DFT results

When Si2TiO6 in No. 164 is calculated with DFT (PBEsol), the volume is 8.3 A^3/atom.
We ran PET-OMat-S (machine-learned potential) on SRO in No. 140 (+0.75% biaxial strain in the (001) plane) and found that its volume is 12.5 A^3/atom. Experimentally, unstrained SrRuO3 (Pnma) has a volume of 12.08 Å³/atom (diffraction).
We ran r²SCAN+D3(BJ) on W3ReS5Se3 in No. 156 and found that its volume is 18.8 A^3/atom.
We ran PET-OMat-S (machine-learned potential) on Ta2Nb2WGe5 in No. 166 and found that its volume is 18.1 A^3/atom.
When B2 nickel monoaluminide in No. 221 (at 2.5 GPa) is calculated with DFT (r2SCAN), the volume is 11.6 A^3/atom. Measurements on NiAl (Pm-3m) at ambient pressure find a volume of 11.96 Å³/atom (diffraction).
When hexagonal rubidium antimonide in No. 194 is calculated with MACE-MPA-0 (machine-learned potential), the volume is 50.2 A^3/atom.
When HfVSi2 in No. 166 is calculated with DFT (PBEsol), the volume is 15.2 A^3/atom.
We ran DFT (PBEsol) on Ni2CuSn in No. 216 (at 3 GPa) and found that its volume is 12.7 A^3/atom. Experiment gives Ni2CuSn (Fm-3m) at ambient pressure a volume of 13.05 Å³/atom (diffraction).
We ran PET-OMat-S (machine-learned potential) on TiZr2VSi4 in No. 25 and found that its volume is 16.1 A^3/atom.
We ran DFT (PBEsol) on Cs2PdF6 in Fm-3m and found that its volume is 19.9 A^3/atom. In the lab, Cs2PdF6 (Fm-3m) shows a volume of 20.25 Å³/atom (diffraction).
When SiSn in C2/c is calculated with DFT (PBEsol), the volume is 24.1 A^3/atom.
When ordered Sc0.75Al0.25N in No. 65 (+2% uniaxial strain along [001]) is calculated with DFT (PBE), the volume is 11.0 A^3/atom.